crystal, symmetry, case, method, remark, result, observed
Ni3P, I-4, -, BLYP, -, formation energy -0.30 eV atom⁻¹, formation enthalpy = -52.57 kcal/mol (298 K)
La3S4, I-43d, -, MS2, -, V/N 23.5 A^3/atom, volume = 23.76 Å³/atom (diffraction)
perovskite SnBaO3, -, -, PBE0, -, V/N 14.0 A^3/atom, volume = 13.87 Å³/atom (diffraction)
anglesite (PbSO4), Pnma, -, BLYP, -, theoretical lowest direct bandgap 4.08 eV, -
2H-MoSe2, P63/mmc, -, revTPSS, -, V/N 20.9 A^3/atom, -
SbSBr, Pnma, -, HSE, -, theoretical band gap 2.54 eV, "band gap = 2.2 eV (single crystal, photoconductivity spectrum)"
double perovskite WNiBa2O6, -, -, r²SCAN+rVV10, in its own antiferromagnetic order, magnetic moment per atom 0.00 μB/atom, -
tetragonal InTlTe2, I4/mcm, structure relaxed with r2SCAN+rVV10, QSGW with the vertex, -, theoretical lowest direct bandgap 1.41 eV, -
rock-salt YN, -, -, HSE06+D3, -, V/N 14.1 A^3/atom, volume = 14.50 Å³/atom (diffraction)
SnSr2S3F2, Pnma, structure relaxed at the r²SCAN level, an optimally tuned hybrid with spin-orbit coupling, -, theoretical lowest direct bandgap 4.09 eV, -
GaLiO2, Pna21, structure relaxed at the r²SCAN level, HSE, -, theoretical band gap 5.09 eV, band gap = 5.6 eV (orthorhombic)
fayalite (Fe2SiO4), -, -, optB88-vdW, -, theoretical band gap 0.00 eV, -
CrP4, C2/c, -, SCAN, -, unit-cell edge length a 5.195 angstrom; unit cell dimension b 10.837 angstrom; c-axis length 6.138 angstrom; β 112.93 deg, "a = 5.192, b = 10.761, c = 5.77 Å (powder X-ray diffraction, on the paper's own axes)"
CaMgSi, Pnma, -, rVV10, -, V/N 22.8 A^3/atom, "volume = 22.68 Å³/atom (100 K, diffraction)"
rock-salt CaTe, -, -, PBE0, -, unit-cell edge length a 6.381 angstrom, a = 6.345 Å (rocksalt)
CdYb2S4 thiospinel, -, -, r²SCAN+D4, in its own antiferromagnetic order, magnetic moment per atom 0.00 μB/atom, -
NbF5, C2/m, -, optB86b-vdW, -, formation energy -3.20 eV atom⁻¹, "formation enthalpy = -1814 kJ/mol (at 298 K, by fluorine combustion calorimetry)"
rock-salt RbF, Fm-3m, -, revPBE+D3, -, shear modulus of a randomly oriented polycrystal 12.8 GPa; isotropic modulus of elasticity E 32.5 GPa; aggregate Poisson's ratio 0.268; elastic stiffness coefficient c11 49.4 GPa; elastic stiffness coefficient c12 10.3 GPa; elastic stiffness coefficient c13 10.3 GPa, "shear modulus = 12.7 GPa (single crystal, Voigt-Reuss-Hill average of single-crystal constants), Young's modulus = 33.35 GPa (NaCl structure, polycrystal, 298 K, Voigt-Reuss-Hill average of single-crystal constants, from single-crystal elastic constants), Poisson's ratio = 0.299 (rock salt, 295 K, Hill average of single-crystal constants, ultrasonic pulse), C11 = 55.25 GPa (300 K), C12 = 12.5 GPa (rock salt, single crystal)"
L21 AlTaNi2, -, -, BLYP, -, unit-cell edge length a 6.054 angstrom, a = 5.96 Å
V5Si3, I4/mcm, -, r²SCAN+D4, -, spin magnetic moment μS on the vanadium atom 0.00 μ_B, -
galena (PbS), Fm-3m, -, rVV10, -, bulk modulus B0 56 GPa, bulk modulus = 52.9 GPa
Ba, Im-3m, -, MS2, -, bulk modulus B0 8 GPa, "bulk modulus = 9.76 GPa (bcc, 293 K)"
orpiment (As2S3), -, -, B3LYP, it relaxed far from the starting structure, theoretical band gap 3.63 eV, band gap = 2.5 eV (monoclinic)
CdBiO2Cl, P21/m, -, PBE0, -, theoretical lowest direct bandgap 4.99 eV, -